At the r²SCAN level, orthorhombic calcium difluoride in Fddd, no. 70 shows a calculated smallest direct gap of 6.76 eV. Experimentally, CaF2 (Fm-3m) has a smallest direct gap of 12.1 eV (far-UV reflectance).

According to HSE, KCuS in Cmcm has a calculated smallest direct gap of 2.67 eV.

At the r²SCAN+rVV10 level, monoclinic InBi3Te6 in Pm, no. 6 shows a magnetic moment per atom of 0.00 μB per atom.

According to r²SCAN+rVV10, the tetragonal Sn2InSb(001) surface in I-42d, no. 122 has a γ_surf of 0.58 J m⁻².

According to r²SCAN+rVV10, triclinic CuAuO4Se in P-1, no. 2 has a maximum local moment m_max of 0.65 μB, a magnetisation μ0M of 0.00 T and a FM stabilisation energy against the most favourable competing order of -40 meV per magnetic atom.

At the r²SCAN level, the (100) surface of NaAgMoO4 in Imma shows a γ_surf of 0.57 J m⁻².

At the r²SCAN+rVV10 level, triclinic VRu2O7 in P-1, no. 2 shows a magnetic moment per atom of 0.00 μB per atom.

At the r²SCAN+U level, tetragonal ReFeAcSrO6 in P4/mmm, no. 123 shows a modulus of rigidity (G) of 86 GPa and a tensile modulus of 222 GPa.

According to r²SCAN, hexagonal Ga6CrTi11 in P-62m, no. 189 has a modulus of rigidity (G) of 74 GPa and a tensile modulus of 183 GPa.

According to r²SCAN, cubic Pa3N4 in I-43d, no. 220 has a mean atomic volume of 13.7 Å³ per atom.

At the r²SCAN level, the monoclinic CaB3O7H3(101) surface in P21/c, no. 14 shows a γ_surf of 0.61 J m⁻².

According to r²SCAN, orthorhombic Ta3N4 in Cmcm, no. 63 has a mean atomic volume of 10.8 Å³ per atom.

At the r²SCAN level, the cubic Ir8Ni8Sc6Si7(311) surface in Fm-3m, no. 225 (spin-unpolarized) shows a γ_surf of 1.92 J m⁻².

According to r²SCAN, monoclinic BeNi2Si in P21, no. 4 has a ΔEf of -0.52 eV/atom.

According to r²SCAN+rVV10, triclinic FeY2S4 in P-1, no. 2 has a ΔEf of -1.85 eV/atom.

According to r²SCAN, hexagonal TiNaKF6 in P63/mmc, no. 194 has a ΔEf of -3.35 eV/atom.

At the r²SCAN level, rhombohedral Sc3CuO6 in R-3, no. 148 shows a ρ of 4.32 g/cc, a ΔE vs. competing phases of 40 meV per atom and a cohesive energy per atom of 6.31 eV/atom.

According to r²SCAN+rVV10, orthorhombic Au2SO3Se3 in Pmma, no. 51 has a mean atomic volume of 22.5 Å³ per atom.

According to r²SCAN+rVV10, monoclinic Ta2FeTe6 in C2/m, no. 12 has a ΔEf of -0.31 eV/atom.

According to r²SCAN, orthorhombic AlFe24Ti6Si17 in Immm, no. 71 has a bulk elastic modulus of 261 GPa.

At the r²SCAN+U level, orthorhombic V2O6As in P212121, no. 19 shows a ΔEf of -2.12 eV/atom.

At the r²SCAN+U level, tetragonal MnZnO2 in I-42d, no. 122 shows a maximum local moment m_max of 4.01 μB, a magnetisation μ0M of 0.00 T and a FM stabilisation energy against the most favourable competing order of -100 meV per magnetic atom.

According to r²SCAN+U, cubic InMnF3 in Pm-3m, no. 221 has a magnetic moment per atom of 0.00 μB per atom.

At the r²SCAN+rVV10 level, SrB2O3(OH)2 in P21 shows a ΔEf of -2.38 eV/atom.